1. NiPt<sub>2</sub>Rh in P3m1: PET-OMat-S (machine-learned potential) elastic constant C44 22.78 GPa, Poisson's ratio (Hill average) 0.391, longitudinal speed of sound in a polycrystal 4.266 km/s, transverse speed of sound in a polycrystal 1.807 km/s, elastic Debye temperature 250.6 K
2. Hf4S3Te3Se2, sheet, -1% biaxial strain in its plane: GGA-PBEsol work function 5.03 eV
3. ordered PbS<sub>0.5</sub>Se<sub>0.5</sub> in P4/nmm, strained +0.75% in shear between [100] and [001]: HSE06 calculated band gap 0.85 eV [experiment: unstrained PbS0.5Se0.5 (alloy, Fm-3m): band gap 0.33 eV (300 K)]
4. Bi2FeAlO6 in P4/mmm: r²SCAN (remark: doubtful: it includes the strain energy of another functional's geometry) formation energy -1.73 eV/atom